Computed values

Ca3PdBr4 (space group P-3m1), start: r²SCAN
functional: G0W0@r2SCAN
minimum direct gap from r²SCAN-based G₀W₀: 1.79 eV
lowest direct bandgap relative to the fundamental bandgap (one-shot GW from r2SCAN): 0.00 eV

orthorhombic barium metasilicate
functional: r2SCAN meta-GGA
V/N: 16.1 Å^3/atom

NaSb (space group P2₁/c)
functional: r2SCAN+rVV10
E_form: -0.44 eV/atom
observed: formation enthalpy = -0.33 eV/atom (298 K, thermochemical tables)

Cs4Ni3F12 (space group P2/m)
functional: r2SCAN+U
remark: the magnetic order is undecided
maximum magnetic moment on an individual atom: 1.73 μ_B
saturation magnetization: 0.14 T
energy change from FM to the most stable non-FM ordering: 0.0 meV per magnetic atom

InAlTe₃ (space group Cc)
functional: r2SCAN+rVV10
V/N: 33.9 Å^3/atom

LuW₅B₄ (space group Pmmm)
functional: r2SCAN meta-GGA
magnetic moment per atom: 0.00 μB per atom

Ca3PtSi5 (space group P-62m)
functional: r2SCAN meta-GGA
elastic shear modulus: 56 GPa
Young's modulus: 136 GPa

FeBe₂H₆ (space group P-31m)
functional: r2SCAN meta-GGA
D_calc: 2.32 g/cm3
E_hull (compound itself excluded from the hull): 267 meV/atom
atomization energy per atom: 2.73 eV/atom

WB₃P₅ (space group P6₃mc)
functional: r2SCAN meta-GGA
E_form: -0.43 eV/atom

beta-TiCl3 (space group P63/mcm)
functional: r2SCAN linear response
θ_CW (linear response): -549 K

LiAlSeBr2 (space group C2221)
functional: derived from G0W0 with the Bethe-Salpeter equation (from r2SCAN)
theoretical abs(E_g,opt − 5.2 eV): 0.12 eV

Na2Li3Mn3O8 (space group P-4)
functional: r2SCAN+U
remark: the magnetic order is undecided
maximum magnetic moment on an individual atom: 3.17 μ_B
saturation magnetization: 0.14 T
energy change from FM to the most stable non-FM ordering: -24 meV per magnetic atom